{"compound": "FeN4", "space_group": "P-1", "method": "r2SCAN", "maximum atom-resolved spin moment [Bohr magnetons]": 0.004}
{"compound": "LaMnSbO6", "space_group": "P312", "system": "-3% biaxial strain in the (10-10) plane, other dimensions held", "method": "B3PW91", "maximum atom-resolved spin moment [Bohr magnetons]": 2.844}
{"compound": "Sn2VTiO8", "space_group": "Immm", "method": "PBEsol+SOC", "maximum atom-resolved spin moment [Bohr magnetons]": 0.958, "magnitude of the largest atomic orbital magnetic moment [Bohr magnetons]": 0.034}
{"compound": "Ni2SiO4", "space_group": "Fd-3m", "system": "under biaxial strain of -1.5% in the (111) plane", "method": "PBEsol+SOC", "maximum atom-resolved spin moment [Bohr magnetons]": 1.557, "magnitude of the largest atomic orbital magnetic moment [Bohr magnetons]": 0.148, "experiment": "unstrained Ni2SiO4 (Pnma): ordered moment = 2.03 μB (for Ni, 2 K, neutron powder diffraction)"}